{"formula": "tetragonal WPt5Cu4(110) surface", "sg": "No. 123", "case": "3.9 Å film", "xc": "vdW-DF", "calculated E_gap [eV]": 0.0}
{"formula": "orthorhombic YScAg4(100) surface", "sg": "No. 65", "case": "10.2 Å film", "xc": "PBEsol", "calculated E_gap [eV]": 0.0}
{"formula": "orthorhombic ordered Ba0.75Sr0.25O2", "sg": "No. 69", "xc": "HSE06", "calculated E_gap [eV]": 3.9}
{"formula": "monoclinic NaO2Cl(100) surface", "sg": "No. 15", "case": "14.5 Å film", "xc": "LDA", "calculated E_gap [eV]": 2.6}
{"formula": "trigonal CoPdSb2(10-10) surface", "sg": "No. 164", "case": "17.1 Å film", "xc": "r2SCAN", "calculated E_gap [eV]": 0.0}
{"formula": "monoclinic TaMoReS6", "sg": "No. 8", "xc": "rev-vdW-DF2", "calculated E_gap [eV]": 0.5}
{"formula": "Ta4VMn5", "sg": "P4/mmm", "case": "(101) surface, 8.8 Å film", "xc": "r2SCAN+rVV10", "calculated E_gap [eV]": 0.0}
{"formula": "tetragonal Ca4Ir(001) surface", "sg": "No. 141", "case": "6.1 Å film", "xc": "HSE06", "calculated E_gap [eV]": 0.0}
{"formula": "Au2Al", "case": "(110) thin film, about 8 Å thick", "xc": "r2SCAN", "calculated E_gap [eV]": 0.0}
{"formula": "orthorhombic CoNiSi4(100) surface", "sg": "No. 59", "case": "3.8 Å film", "xc": "PBEsol", "calculated E_gap [eV]": 0.0}
{"formula": "orthorhombic Zr6Al2InN3", "sg": "No. 63", "xc": "HSE06", "calculated E_gap [eV]": 0.0}
{"formula": "scheelite ScVO4", "xc": "TASK", "calculated E_gap [eV]": 3.2, "measured": "ScVO4 (I41/amd): optical gap = 3.49 eV (77 K, lowest band of the luminescence excitation spectrum)"}
{"formula": "tetragonal CdSe(101) surface", "sg": "No. 136", "case": "11.2 Å film", "xc": "LDA", "calculated E_gap [eV]": 1.2, "measured": "bulk CdSe (phase not stated): band gap = 1.74 eV (bulk material)"}
{"formula": "tetragonal UBiTe", "sg": "No. 129", "xc": "LDA", "calculated E_gap [eV]": 0.0}
{"formula": "tetragonal Ta3NbMn2In2", "sg": "No. 139", "xc": "PBEsol", "calculated E_gap [eV]": 0.0}
{"formula": "scheelite SrWO4", "xc": "HISS", "calculated E_gap [eV]": 7.0}
{"formula": "orthorhombic Hf2ZrO(110) surface", "sg": "No. 52", "case": "9.4 Å film", "xc": "HSE06", "calculated E_gap [eV]": 0.0}
{"formula": "monoclinic Mn3InGaAl", "sg": "No. 6", "xc": "PBEsol", "calculated E_gap [eV]": 0.0}
{"formula": "orthorhombic La2Pt2SiGe3", "sg": "No. 38", "xc": "BEEF-vdW", "calculated E_gap [eV]": 0.0}
{"formula": "orthorhombic HfAs(001) surface", "sg": "No. 63", "case": "10.9 Å film", "xc": "HISS", "calculated E_gap [eV]": 0.0}
{"formula": "orthorhombic CoNiB", "sg": "No. 43", "xc": "HSE06", "calculated E_gap [eV]": 0.0}
{"formula": "B20 PtAl", "sg": "No. 198", "xc": "r2SCAN+rVV10", "calculated E_gap [eV]": 0.0, "measured": "band gap = 0 eV (cubic chiral B20 (FeSi type), metallic, no gap)"}
{"formula": "rhombohedral TiW3(0001) surface", "sg": "No. 166", "case": "5.5 Å film", "xc": "HSE06", "calculated E_gap [eV]": 0.0}
{"formula": "tetragonal La4Sb3Bi", "sg": "No. 139", "xc": "HSE06", "calculated E_gap [eV]": 0.0}
{"formula": "tetragonal SrCo2Ga2(100) surface", "sg": "No. 139", "case": "4.1 Å film", "xc": "PBEsol", "calculated E_gap [eV]": 0.0}
{"formula": "tetragonal Ba4InO", "sg": "No. 88", "xc": "r2SCAN+rVV10", "calculated E_gap [eV]": 0.0}
{"formula": "CdGeO3", "sg": "C2/c", "xc": "HSE06", "calculated E_gap [eV]": 3.3}
{"formula": "monoclinic ordered Ga0.5Al0.5Cl2(001) surface", "sg": "No. 14", "case": "14.1 Å film", "xc": "HSE12", "calculated E_gap [eV]": 5.6}
{"formula": "tetragonal MoCo3Ni4(100) surface", "sg": "No. 139", "case": "8.7 Å film", "xc": "HISS", "calculated E_gap [eV]": 0.0}
{"formula": "PdF4", "case": "(100) thin film, about 12 Å thick", "xc": "vdW-DF3-opt2", "remark": "doubtful: the gap is so narrow that the bands may be crossed or inverted", "calculated E_gap [eV]": 0.0}
{"formula": "V2NiSi2", "sg": "C2/m", "case": "(001) surface, 7.6 Å film", "xc": "HSE03", "calculated E_gap [eV]": 0.0}
{"formula": "Sr2RuGa3", "sg": "P63/mmc", "case": "(10-10) surface, 5.0 Å film", "xc": "HSE06", "calculated E_gap [eV]": 0.0}